Task: estimate the LDA result for a (010) slab of Sb2Te3 (diantimony tritelluride) [Immm] (6.2 Å thick) (remark: doubtful).
Answer: WF 4.19 eV
When Sb2Te3 (R-3m) is measured, the work function is 4.45 eV (bulk material value).

Q: What does PBE give for the hexagonal molybdenum monophosphide (11-20) surface (8.0 Å thick)?
A: The WF is 4.41 eV.

Q: What does LDA give for the MoTiSi4 (001) surface [P2/c] (8.9 Å thick)?
A: The WF is 4.82 eV.

Q: What does PBE+D3(BJ) give for the Ga2Au (111) surface [Fm-3m] (10.7 Å thick)?
A: The WF is 4.20 eV.

Q: What does PBE give for the Pd2PtFe3 (110) surface [P4/mmm] (7.7 Å thick)?
A: The WF is 4.65 eV.

Task: estimate the RPBE result for the beta-tin elemental silicon (001) surface (7.2 Å thick).
Answer: WF 4.39 eV
As measured, Si (Fd-3m) has a work function of 4.8 eV (single crystal, (001) face, clean 2x1 reconstructed surface, doping below 1e18 cm-3, photoemission yield spectroscopy).

Task: estimate the LDA result for a sheet of Al2SbAs [P4mm] (3 layers) (remark: doubtful).
Answer: WF 4.62 eV

Q: What does PBEsol give for a (10-11) slab of Ca2N (calcium subnitride) [R-3m] (9.1 Å thick)?
A: The WF is 2.40 eV.
Experimentally, Ca2N (R-3m) has a work function of 3.5 eV (photoemission).

Q: What does r2SCAN give for the fcc zirconium (111) surface (5.1 Å thick)?
A: The WF is 4.19 eV.
In the lab, Zr (P63/mmc) shows a work function of 3.9 eV (thermionic emission).

Q: What does optB86b-vdW give for the In3Pd2 (10-10) surface [P-3m1] (12.0 Å thick)?
A: The WF is 4.53 eV.

Q: What does PBE give for a (0001) thin film of Ru3Fe (~8 Å thick, outermost Fe replaced by Pd) (remark: doubtful)?
A: The WF is 5.14 eV.

Q: What does PBE give for the ZrHfCN (11-20) surface [P3m1] (6.4 Å thick)?
A: The WF is 3.51 eV.